Within r2SCAN+U, Mg₂CoTa₂O₈ (space group C2/c) is found to have a volume of 11.1 Å³/atom.
ordered Hf₀.₂₅Zr₀.₇₅ (space group P6₃/mmc) was studied in r²SCAN, where its volume equals 23.2 Å³/atom.
InSbTe₃ (space group R3m) was studied in r2SCANh, where its volume equals 33.3 Å³/atom.
Within r²SCAN, B2 ScCu (space group Pm-3m) is found to have a volume of 17.0 Å³/atom. Experimentally, it has a volume of 17.26 Å³/atom (diffraction).
Y₄C₂Cl (space group R3̄m) was studied in rev-vdW-DF2, where its volume equals 20.7 Å³/atom.
Within r²SCAN, BaYF5 (space group C2/c) is found to have a volume of 15.0 Å³/atom.
Sm₂OS₂ (space group P2₁/c) was studied in HSE06, where its volume equals 20.5 Å³/atom.
Within r²SCAN, MoMn3B4 (space group Pm) is found to have a volume of 9.1 Å³/atom.
Sm₂GeO₂(BO₃)₂ (space group C2/c) was studied in r²SCAN, where its volume equals 11.9 Å³/atom. Measurements on Sm2GeO2(BO3)2 (Pbcn) find a volume of 10.91 Å³/atom (293 K, diffraction).
LaCuO3 (space group R-3c) was studied in r2SCAN+U, where its volume equals 11.5 Å³/atom. In experiments on it, the volume is 11.54 Å³/atom (diffraction).
Within r²SCAN, Hf₂₀Ag₃BeSn₁₂ (space group P3̄1m) is found to have a volume of 20.7 Å³/atom.
Within r²SCAN, ScIrO₄ (space group P2/c) is found to have a volume of 11.3 Å³/atom.
Ge(TeO₃)₂ (space group P2₁/c) was studied in HSE06, where its volume equals 15.5 Å³/atom. When it is measured, the volume is 14.81 Å³/atom (293 K, diffraction).
MoMnB₂ (space group Pmmn) (non-spin-polarized) was studied in r²SCAN, where its volume equals 9.2 Å³/atom.
Ti8O13 (space group R-3) was studied in r²SCAN, where its volume equals 11.4 Å³/atom.
Sc₄AgIn₃ (space group Im3̄m) was studied in r²SCAN, where its volume equals 21.8 Å³/atom.
Within r2SCANh, Zn₁₆HfTi₇O₃₂ (space group C2/m) is found to have a volume of 10.8 Å³/atom.
Within r²SCAN, Ta₃MnFe₈ (space group P3m1) is found to have a volume of 13.2 Å³/atom.
Within r²SCAN, moganite (SiO₂) is found to have a volume of 12.6 Å³/atom. As measured, it has a volume of 12.67 Å³/atom (298 K, diffraction).
Nd₅Ge₃C (space group P3̄1m) was studied in r²SCAN, where its volume equals 26.0 Å³/atom.
AuZn15Sn16Sb32 (space group P-4) (no spin) was studied in HSEsol, where its volume equals 30.9 Å³/atom.
Th₃Pt₄Zn₄ (space group Immm) was studied in r2SCAN+rVV10, where its volume equals 19.6 Å³/atom.
Within r²SCAN, Ca₃PdP₂ (space group Pnma) is found to have a volume of 22.6 Å³/atom.
Mg₁₆S₁₅Br (space group I4̄3m) was studied in r2SCANh, where its volume equals 23.1 Å³/atom.
Co₃B (space group Pnma) was studied in r²SCAN, where its volume equals 9.2 Å³/atom. In experiments on it, the volume is 9.54 Å³/atom (diffraction).
LaNiAl₆ (space group P4/mmm) was studied in r²SCAN, where its volume equals 18.6 Å³/atom.
Within r2SCAN+rVV10, MoAs₂O₆ (space group Fmm2) is found to have a volume of 13.4 Å³/atom.
Ti₂NbO₆ (space group P4₂/mnm) was studied in r²SCAN, where its volume equals 10.9 Å³/atom.
InAl₂As₃ (space group Cc) was studied in r2SCAN+rVV10, where its volume equals 24.3 Å³/atom.
YCoNi4 (space group Cmmm) was studied in r²SCAN, where its volume equals 13.4 Å³/atom.
Sc2GeSe (space group I41/amd) was studied in r2SCAN+rVV10, where its volume equals 20.5 Å³/atom.
Within r²SCAN, ScTi₃N₄ (space group C2/m) is found to have a volume of 9.9 Å³/atom.